PBEsol gives rhombohedral Zr5Al2C3 (space group R-3m) ((0001) plane strained biaxially by +1%) a lattice parameter along the a axis of 3.335 angstrom, a c lattice constant of 51.13 angstrom, a mass density of 5.526 g/cm³, a mean distance to the closest neighbouring atom of 2.433 angstrom, a shortest C nearest-neighbour distance of 2.249 angstrom and a longest C–neighbour distance in the first coordination sphere of 2.379 angstrom. PET-OMat-S (machine-learned potential) predicts that rhombohedral ordered MgS0.6Te0.4 (space group R3m) has a heat of formation of -1.1 eV atom⁻¹. rigid-ion Morse (force field) gives tetragonal ordered CaZr0.5Ti0.5O3 (space group I4/m) a lowest optical-branch frequency at the BZ center (negative for an imaginary mode) of -138.5 1/cm. revPBE predicts that orthorhombic LaZrNO2 (space group Pmma) (at 10 GPa) (remark: doubtful) has a m_h* (harmonic average over directions) of 0.606 m_e. RPBE predicts that Cd2NF (space group R-3m) (+1.5% uniaxial strain along [0001]) has a theoretical band gap E_g of 0.0 eV. Experimentally, unstrained Cd2NF (alloy, Fm-3m) has an optical gap of 2.48 eV (298 K, UV-vis diffuse reflectance). GW (G0W0@PBE) predicts that Al3As2Sb (space group I-4m2) has a theoretical minimum direct band gap of 1.963 eV. PET-OMAD-S (machine-learned potential) predicts that monoclinic Li2Ba2Cd3Sn3 (space group Cm) ((100) plane strained biaxially by -2.25%) has a V/N of 26 Å³ per atom. HSE06@PBE gives monoclinic In6TeSe2S3 (space group Cm) (under uniaxial strain of -2.4% in the [100] direction) a theoretical band gap E_g of 1.2 eV. LDA predicts that hexagonal FeTaS4 (space group P-6m2) has a total magnetic moment per atom of 0.2 μB per atom. HSE06 gives trigonal VSnS4 (space group P3m1) ((0001) in-plane biaxial strain of -2.25%, no out-of-plane cell relaxation) a theoretical band gap E_g of 0.6 eV. PBE predicts that Sc3AlO6 (space group Cm) has a heat of formation of -3.3 eV atom⁻¹. r2SCAN+D4 predicts that α-silicon nitride (space group P31c) has a total (electronic + ionic) dielectric constant of 8. In experiments on it, the static permittivity is 7.68 (α, CVD, at 35 GHz, density 3.15 g/cm3). PBEsol gives a 2D sheet of indium monoselenide a lowest optical-branch frequency at the BZ center (negative for an imaginary mode) of 36.54 1/cm. r²SCAN predicts that monoclinic Ag2CuIn3Sn2 (space group Pm) has a lattice parameter along the a axis of 5.507 angstrom, a length of lattice vector b of 4.256 angstrom, a mass density of 8.028 g/cm³, a mean distance to the closest neighbouring atom of 2.794 angstrom, a conventional unit-cell parameter β of 109.5 deg and a shortest Ag nearest-neighbour distance of 2.736 angstrom. r²SCAN gives tetragonal SnSc2Te4 (space group I-4m2) a V/N of 31 Å³ per atom. r²SCAN gives marcasite-type ruthenium diantimonide a V/N of 21 Å³ per atom. Experiment gives RuSb2 (Pnnm) a volume of 21.05 Å³/atom (diffraction). PET-OMat-S (machine-learned potential) predicts that tetragonal TiNb2N3 (space group I4/mmm) has a heat of formation of -1.2 eV atom⁻¹. PBEsol gives monoclinic Sc2YGaSiO8 (space group Cm) a mass density of 4.442 g/cm³, a mean distance to the closest neighbouring atom of 1.915 angstrom, a lattice parameter along the a axis of 12.58 angstrom, a length of lattice vector b of 3.050 angstrom, a c lattice constant of 9.721 angstrom and a conventional unit-cell parameter β of 125.8 deg. BLYP predicts that a 2D sheet of NbWTe4 (+1.5% in-plane biaxial strain) has an electron work function of 4.7 eV. r²SCAN predicts that a 2D sheet of ordered Bi2Te0.5Se2.5 (remark: doubtful) has an electron affinity of 5.0 eV. PET-MAD-S 1.6+D3(BJ) (machine-learned potential) gives Bi4Te3SSe2 (space group Pm) a V/N of 31 Å³ per atom. PBE+D3(BJ) gives monoclinic ordered WTiS3.5Se0.5 (space group Pm) a Ti-site bond length averaged over the 6 nearest neighbours of 2.436 angstrom. rev-vdW-DF2 predicts that tetragonal ordered GaP0.2Sb0.8 (space group P4/mmm) (remark: doubtful) has a D(E) averaged from about 0.2 eV below to about 0.2 eV above E_F of 0.494 states/eV per atom. r²SCAN gives CuAu-type NiPt (AFM stacking of FM (001) layers) (remark: doubtful: it includes the strain energy of another functional's geometry) a ΔE relative to the ferromagnetic (FM) start of 72.90 meV per Ni atom.